Computed values

Task: estimate the LDA result for rock-salt ZrC (at 1.5 GPa).
Answer: atomic volume 12.5 Å3/atom
Experiment gives ZrC (Fm-3m) at ambient pressure a volume of 12.98 Å³/atom (298 K, diffraction).

Task: estimate the rVV10 result for B1 TiC (-0.8% (110) biaxial strain).
Answer: atomic volume 10.2 Å3/atom
When unstrained TiC (Fm-3m) is measured, the volume is 10.13 Å³/atom (diffraction).